Computed values

Q: What does M06-2X give for C₂Cl₄N₃P in Cmcm (+1% biaxial strain in the (001) plane)?
A: The theoretical min. direct gap is 7.615 eV.

Task: estimate the PET-OMat-S (machine-learned potential) result for Co4Pd3Mn2 in C2/m.
Answer: lowest zone-center optical phonon frequency (negative if imaginary) 111.6 1/cm

Q: What does PET-OMat-S (machine-learned potential) give for GdYP₂ in R3̄m?
A: The lowest zone-center optical phonon frequency (negative if imaginary) is 112.5 1/cm.

Task: estimate the DFT-HSE06 result for Zn₂PbSe₄ in I4̄2m.
Answer: theoretical energy band gap 0.35 eV

Q: What does DFT-r2SCAN give for HfZr₃S₆Se₂ in P3m1 (remark: doubtful: it includes the strain energy of another functional's geometry)?
A: The ΔEf is -1.75 eV/atom.

Task: estimate the HSE06@PBE result for zinc blende aluminium arsenide in F4̄3m (-3% biaxial strain in the (001) plane).
Answer: theoretical min. direct gap 2.906 eV
In the lab, unstrained AlAs (zincblende, F-43m) shows a smallest direct gap of 3.02 eV (300 K, earlier measurement quoted from literature).

Task: estimate the rSCAN result for IrPd₂ in I4/mmm (on the lattice of CoPd2).
Answer: density of electronic states g(E) within roughly 0.2 eV on either side of the Fermi level 1.501 states/eV per atom and ⟨vF⟩ 3.701 10⁵ m/s

Task: estimate the PET-OMAD-S (machine-learned potential) result for Hg₇S₂Te₅ in R3m.
Answer: ΔEf -0.12 eV/atom

Task: estimate the BEEF-vdW result for La₄IrO₇ in C2/m (-1.5% uniaxial strain along [010]).
Answer: density of electronic states g(E) within roughly 0.4 eV on either side of the Fermi level 0.177 states/eV per atom

Task: estimate the DFT-r2SCAN result for Rb3CrH6 in Fm-3m.
Answer: K0 23 GPa

Q: What does DFT-HSE06 give for SnSi₄ in I4̄m2 (+1% biaxial strain in the (001) plane)?
A: The theoretical min. direct gap is 0.806 eV.

Q: What does DFT-r2SCAN give for InScBi in P4/nmm?
A: The mass per unit volume is 7.598 g/cm³, the a-axis length is 4.772 Å, the cell length c is 7.078 Å and the mean In-site bond distance (CN = 9) is 3.224 Å.

Task: estimate the DFT-PBEsol result for HfZr₂SiC₄ in P3m1 (at 10 GPa).
Answer: volume per atom 13.7 Å³ per atom

Q: What does HSE06+D3(BJ) give for C₆H₉N₃S₂ in P2₁ (+3% biaxial strain in the (001) plane, other dimensions held) (remark: doubtful: the cell isn't fully relaxed)?
A: The theoretical energy band gap is 2.92 eV.

Q: What does DFT-HSE06 give for AuZnInSe₃ in Cc (P1 order with 71% unlike pairs)?
A: The theoretical energy band gap is 0.46 eV.

Task: estimate the DFT-HSE06 result for Ge₇S₆Se in R3̄.
Answer: theoretical min. direct gap 0.462 eV